DFT results

Task: estimate the SevenNet-0 (machine-learned potential) result for CrVMoN3 (P3m1, No. 156).
Answer: frequency of the lowest Γ-point optical mode (negative values denote imaginary frequencies) 40.79 cm^-1

Q: What does SevenNet-0 (machine-learned potential) give for Cs2PuO2Br4 (C2/m, No. 12)?
A: The frequency of the lowest Γ-point optical mode (negative values denote imaginary frequencies) is 25.53 cm^-1.

Task: estimate the MACE-MPA-0 (machine-learned potential) result for CaP2GeO6 (R-3, No. 148) (remark: doubtful: it relaxed to a cell whose proportions differ from the given one's by over 8%).
Answer: frequency of the lowest Γ-point optical mode (negative values denote imaginary frequencies) -159.4 cm^-1

Q: What does PET-OMAD-S (machine-learned potential) give for CaPdSn6 (P4/mmm, No. 123)?
A: The frequency of the lowest Γ-point optical mode (negative values denote imaginary frequencies) is 27.46 cm^-1.

Task: estimate the MACE-MPA-0 (machine-learned potential) result for Ti2FeIr2CuGa2 (P-4m2, No. 115).
Answer: frequency of the lowest Γ-point optical mode (negative values denote imaginary frequencies) 40.49 cm^-1

Q: What does PET-MAD-S 1.6 (machine-learned potential) give for Sc5GeTe4 (I4/m, No. 87)?
A: The frequency of the lowest Γ-point optical mode (negative values denote imaginary frequencies) is 61.03 cm^-1.

Task: estimate the HSE06 hybrid DFT result for TaRuGe (P-6m2, No. 187).
Answer: frequency of the lowest Γ-point optical mode (negative values denote imaginary frequencies) 120.8 cm^-1

Q: What does PET-OMAD-S+D3(BJ) (machine-learned potential) give for C7H10NO5P (P-1, No. 2)?
A: The frequency of the lowest Γ-point optical mode (negative values denote imaginary frequencies) is 44.08 cm^-1.

Q: What does DFT (PBEsol) give for CrCd3 (Pm-3m, No. 221) (remark: not the ground state)?
A: The frequency of the lowest Γ-point optical mode (negative values denote imaginary frequencies) is 92.52 cm^-1.

Task: estimate the DFT (PBEsol) result for Y3Co3Ge (Cmcm, No. 63).
Answer: frequency of the lowest Γ-point optical mode (negative values denote imaginary frequencies) 49.59 cm^-1

Task: estimate the SevenNet-0 (machine-learned potential) result for HfMgTi2P2 (I4mm, No. 107).
Answer: frequency of the lowest Γ-point optical mode (negative values denote imaginary frequencies) 106.9 cm^-1

Task: estimate the DFT (PBEsol) result for Hf11Mo (Immm, No. 71).
Answer: frequency of the lowest Γ-point optical mode (negative values denote imaginary frequencies) 30.14 cm^-1

Task: estimate the PET-OMAD-S (machine-learned potential) result for ordered Ta0.5Nb0.5C (P-6m2, No. 187) (at 10 GPa).
Answer: frequency of the lowest Γ-point optical mode (negative values denote imaginary frequencies) 158.5 cm^-1

Task: estimate the PET-MAD-S 1.6 (machine-learned potential) result for RbLiSnF6 (P312, No. 149).
Answer: frequency of the lowest Γ-point optical mode (negative values denote imaginary frequencies) 67.12 cm^-1

Task: estimate the SevenNet-l3i5 (machine-learned potential) result for MnRuGe (P6_3/mmc, No. 194).
Answer: frequency of the lowest Γ-point optical mode (negative values denote imaginary frequencies) -69.09 cm^-1

Task: estimate the SevenNet-0 (machine-learned potential) result for Ag2HgGeSe4 (Pmn2_1, No. 31).
Answer: frequency of the lowest Γ-point optical mode (negative values denote imaginary frequencies) 18.05 cm^-1

Q: What does DFT (PBEsol) give for MnSiN2 (P6_3/mmc, No. 194) (remark: not the ground state)?
A: The frequency of the lowest Γ-point optical mode (negative values denote imaginary frequencies) is 111.2 cm^-1.

Q: What does PET-OMat-S (machine-learned potential) give for UCo2Si2 (P4/nmm, No. 129)?
A: The frequency of the lowest Γ-point optical mode (negative values denote imaginary frequencies) is 61.15 cm^-1.

Q: What does DFT (PBEsol) give for BaZn2Bi2 (P-3m1, No. 164)?
A: The frequency of the lowest Γ-point optical mode (negative values denote imaginary frequencies) is 23.15 cm^-1.

Experimentally, unstrained AlAs (F-43m) has an electronic permittivity of 8.16. Experimentally, unstrained AlAs (sphalerite, F-43m) has a refractive index of 3.2 (at 540 nm).
Task: estimate the DFT (PBEsol) result for AlAs (-3% biaxial strain in the (001) plane).
Answer: frequency of the lowest Γ-point optical mode (negative values denote imaginary frequencies) 362.2 cm^-1, ε_∞ (isotropic average) 9.470, mean long-wavelength refractive index 3.077 and optical birefringence (extraordinary minus ordinary) 0.057

Task: estimate the HSEsol result for Pt3Se2 (R32, No. 155).
Answer: frequency of the lowest Γ-point optical mode (negative values denote imaginary frequencies) 103.9 cm^-1

Q: What does MACE-MPA-0 (machine-learned potential) give for Y3Ni4Sn4 (Immm, No. 71)?
A: The frequency of the lowest Γ-point optical mode (negative values denote imaginary frequencies) is 30.37 cm^-1.

Q: What does MACE-MPA-0+D3(BJ) (machine-learned potential) give for CdPbHg4Se2Te4 (C2) (remark: doubtful: it relaxed to a cell whose proportions differ from the given one's by over 8%)?
A: The frequency of the lowest Γ-point optical mode (negative values denote imaginary frequencies) is 23.40 cm^-1.

Q: What does SevenNet-l3i5 (machine-learned potential) give for Ti5In2Sn (I4/mmm)?
A: The frequency of the lowest Γ-point optical mode (negative values denote imaginary frequencies) is 82.19 cm^-1.

Task: estimate the PET-OMat-S (machine-learned potential) result for K3AgH4 (Imm2, No. 44).
Answer: frequency of the lowest Γ-point optical mode (negative values denote imaginary frequencies) -247.8 cm^-1

Task: estimate the DFT (PBEsol) result for V2WFe (Fm-3m, No. 225).
Answer: frequency of the lowest Γ-point optical mode (negative values denote imaginary frequencies) 232.8 cm^-1

Q: What does PET-OMat-S (machine-learned potential) give for Fe5Si (P-62m, No. 189)?
A: The frequency of the lowest Γ-point optical mode (negative values denote imaginary frequencies) is 181.4 cm^-1.

Task: estimate the r2SCAN meta-GGA result for CoNiAl2 (P4/mmm, No. 123).
Answer: frequency of the lowest Γ-point optical mode (negative values denote imaginary frequencies) 192.0 cm^-1

Task: estimate the DFT (PBEsol) result for UNi2In (Fm-3m) (+1.2% biaxial strain in the (001) plane).
Answer: frequency of the lowest Γ-point optical mode (negative values denote imaginary frequencies) -44.22 cm^-1

Task: estimate the PET-MAD-S 1.6+D3(BJ) (machine-learned potential) result for Ca2Al2S5 (P-3m1, No. 164).
Answer: frequency of the lowest Γ-point optical mode (negative values denote imaginary frequencies) 58.72 cm^-1

Task: estimate the PET-OMat-S+D3(BJ) (machine-learned potential) result for TiSn2PtSe8 (P2/m, No. 10) (remark: doubtful: it relaxed to a cell whose proportions differ from the given one's by over 8%).
Answer: frequency of the lowest Γ-point optical mode (negative values denote imaginary frequencies) -72.14 cm^-1

Q: What does r2SCAN+D3(BJ) give for orthorhombic SiSe2 (Ibam) (+3% biaxial strain in the (001) plane, other dimensions held)?
A: The frequency of the lowest Γ-point optical mode (negative values denote imaginary frequencies) is 41.67 cm^-1.